{"formula": "Li2HOCl", "sg": "P4mm", "xc": "r2SCAN+rVV10", "remark": "doubtful: it includes the strain energy of another functional's geometry", "formation energy from the elements [eV/atom]": -1.87}
{"formula": "(101) CaMnSb2 surface", "sg": "P4/nmm", "case": "7.9 Å thick film", "xc": "HSE06", "remark": "not the ground state; doubtful: it includes the strain energy of another functional's geometry", "surface energy σ [J/m²]": 0.91}
{"formula": "Ti3SnC", "sg": "Pm-3m", "xc": "MACE-MPA-0 (machine-learned potential)", "arithmetic mean of the Voigt and Reuss shear moduli [GPa]": 69.86, "polycrystalline Young's modulus (Hill) [GPa]": 178.8, "C11 [GPa]": 235.7, "C12 [GPa]": 85.39, "C44 [GPa]": 66.53, "isotropic Poisson ratio (VRH)": 0.280}
{"formula": "B5P2AsBi2", "sg": "P1", "xc": "HLE16", "average electron effective mass [mₑ]": 0.32}
{"formula": "Sc5CoAg4", "sg": "P4/mmm", "xc": "MACE-MPA-0 (machine-learned potential)", "compression modulus [GPa]": 75}
{"formula": "(100) TaAsO5 surface", "sg": "P4/n", "case": "6.6 Å thick film", "xc": "HSE06", "surface energy σ [J/m²]": 1.01}
{"formula": "GaScInN3", "sg": "Cc", "xc": "rSCAN", "remark": "doubtful: it includes the strain energy of another functional's geometry", "formation energy from the elements [eV/atom]": -0.81}
{"formula": "(110) Mg3PtPd surface", "sg": "Cmcm", "case": "8.8 Å thick film", "xc": "r2SCAN", "calculated energy band gap [eV]": 0.00}
{"formula": "(100) Sr2CuCrO3S surface", "sg": "P4/nmm", "case": "3.9 Å thick film", "xc": "HSE06", "surface energy σ [J/m²]": 0.86}
{"formula": "Hf2Sn2S5Se3", "sg": "P3m1", "case": "neutral vacant S site (site 5 of 5), 48-atom supercell, referenced to the pure elements", "xc": "HSE06+D3(BJ)", "remark": "doubtful: it includes the strain energy of another functional's geometry", "formation energy E_f [eV]": 5.02}
{"formula": "TaNb2", "sg": "I4/mmm", "xc": "r2SCAN", "unit cell dimension a [Å]": 3.303, "length of lattice vector c [Å]": 9.915, "density [g/cm^3]": 11.26, "average nearest-neighbor distance [Å]": 2.852, "shortest interatomic distance [Å]": 2.843}
{"formula": "SrCa2N2", "sg": "P-3m1", "case": "(11-20) surface, 5.9 Å film", "xc": "HSE06", "valence band maximum below the vacuum level [eV]": 3.24}
{"formula": "Sr2MgAg", "sg": "Fm-3m", "case": "La replacing Sr, 1-in-16 replacement", "xc": "r2SCAN", "density of states within about 0.4 eV of the Fermi energy [states/eV per atom]": 0.792}
{"formula": "Ag2SnSe3", "sg": "Fdd2", "xc": "MACE-MPA-0 (machine-learned potential)", "remark": "without LO-TO splitting", "highest phonon wavenumber at q = 0 (without LO–TO splitting) [cm-1]": 212}
{"formula": "NbMo2SSe5", "case": "neutral S-on-Se antisite (site 2 of 5) in a sheet, 27 atoms/cell", "xc": "HSE12", "density of states within about 0.4 eV of the Fermi energy [states/eV per atom]": 0.192}
{"formula": "InGeTe", "sg": "C2/m", "xc": "rVV10", "volume per atom [Å³ per atom]": 32.7}
{"formula": "HfZrIr2W2", "sg": "Imm2", "xc": "MACE-MPA-0 (machine-learned potential)", "volume per atom [Å³ per atom]": 17.5}
{"formula": "alpha-SrTa2O6", "case": "Br replacing O (site 2 of 4), 1-in-24 replacement", "xc": "HSE06", "remark": "doubtful: the k-mesh, or the interpolation on it, may be too coarse", "calculated largest gap near EF [eV]": 3.706, "calculated occupied-unoccupied gap [eV]": 0.296, "experiment": "undoped SrTa2O6 (Pnma): band gap 4.4 eV (powder, diffuse-reflection absorption spectroscopy)"}
{"formula": "Ba2SrCaTe4", "sg": "P2/m", "xc": "r2SCAN", "compression modulus [GPa]": 34}
{"formula": "CuAl5", "case": "(110)-oriented slab, thickness ≈ 9 Å, indexed as {111} in the underlying cubic cell, Ga substituted for the outermost Al", "xc": "HSE06", "calculated energy band gap [eV]": 0.00}
{"formula": "Nb2FePd", "sg": "P4/mmm", "xc": "r2SCAN", "unit cell dimension a [Å]": 2.825, "length of lattice vector c [Å]": 7.536, "density [g/cm^3]": 9.614, "average nearest-neighbor distance [Å]": 2.664, "shortest interatomic distance [Å]": 2.610}
{"formula": "Au4InGa2", "sg": "R-3m", "xc": "MACE-MPA-0 (machine-learned potential)", "remark": "doubtful: the cell is unstable against strain in DFT", "C11 [GPa]": 66.89, "C12 [GPa]": 83.03, "C13 [GPa]": 66.75, "C33 [GPa]": 89.25, "C44 [GPa]": 16.57}
{"formula": "BaMgPdAl", "sg": "R3m", "case": "(11-20) surface, 6.7 Å film", "xc": "mBEEF", "E_vac − EF [eV]": 3.02}
{"formula": "zinc blende BePo", "sg": "F-43m", "xc": "PET-MAD-S 1.6 (machine-learned potential)", "remark": "without LO-TO splitting", "highest phonon wavenumber at q = 0 (without LO–TO splitting) [cm-1]": 416}
{"formula": "(101) InSb surface", "sg": "P42/mnm", "case": "12.0 Å thick film", "xc": "SCAN", "valence band maximum below the vacuum level [eV]": 4.81, "experiment": "InSb (F-43m): ionisation energy 4.77 eV (photothreshold)"}
{"formula": "Sc4IrCu2Al", "sg": "R-3m", "case": "Zr replacing Sc (next to 3 Al, 4 Cu, 1 Ir and 6 Sc), 1-in-16 replacement", "xc": "r2SCAN+SOC", "density of states within about 0.4 eV of the Fermi energy [states/eV per atom]": 0.571}
{"formula": "La4O", "sg": "R-3m", "xc": "vdW-DF-C09", "density of states within about 0.4 eV of the Fermi energy [states/eV per atom]": 1.029}
{"formula": "YAuSi", "sg": "P63mc", "case": "(11-20) surface, 4.3 Å film", "xc": "PBEsol", "surface energy σ [J/m²]": 1.51}
{"formula": "Ti2Ir", "sg": "I4/mmm", "xc": "PBEsol", "remark": "without LO-TO splitting", "highest phonon wavenumber at q = 0 (without LO–TO splitting) [cm-1]": 360}
{"formula": "Au5In3", "sg": "Cmcm", "xc": "r2SCAN", "unit cell dimension a [Å]": 8.088, "lattice parameter b [Å]": 7.548, "length of lattice vector c [Å]": 10.73}
{"formula": "AuAg14Bi", "sg": "Amm2", "case": "neutral O interstitial, 32-atom cell", "xc": "r2SCAN", "maximum host-atom displacement [Å]": 0.295}
{"formula": "(110) Sc6N5 surface", "sg": "C2/m", "case": "13.6 Å thick film", "xc": "HSE06", "density of states within about 0.2 eV of the Fermi energy [states/eV per atom]": 0.341}